[GGA-PBEsol] B3 aluminum phosphide: a = 5.471 Å, crystal density = 2.351 g/cc, average distance from each atom to its closest neighbor = 2.369 Å, mean nearest-neighbour (NN) distance of phosphorus for a coordination number of 4 = 2.369 Å; vs measured: a = 5.451 Å (sphalerite, 298 K), density = 2.4 g/cm³ (cubic, 300 K)
[GGA-PBEsol] TaNbRu2 [P4/mmm]: a = 3.032 Å, unit cell dimension c = 6.773 Å, crystal density = 12.69 g/cc, average distance from each atom to its closest neighbor = 2.696 Å
[GGA-PBEsol] zinc-blende AlAs [F-43m]: a = 5.681 Å, crystal density = 3.691 g/cc, average distance from each atom to its closest neighbor = 2.460 Å, shortest bond length from Al to its first coordination sphere = 2.460 Å, longest center-to-vertex distance in the Al coordination polyhedron = 2.460 Å; vs measured: a = 5.661 Å (zincblende, 298 K), density = 3.76 g/cm³ (cubic, 300 K)
[GGA-PBEsol] antiperovskite Sr3NSb [Pm-3m], +1.6% biaxial strain in the (111) plane: a = 5.173 Å, crystal density = 4.785 g/cc, average distance from each atom to its closest neighbor = 2.795 Å, shortest bond length from N to its first coordination sphere = 2.586 Å, longest center-to-vertex distance in the N coordination polyhedron = 2.586 Å, ε⊥ (normal to the (111) plane) = -0.736 %; vs measured: unstrained Sr3NSb (Pm-3m): a = 5.173 Å (Guinier powder XRD)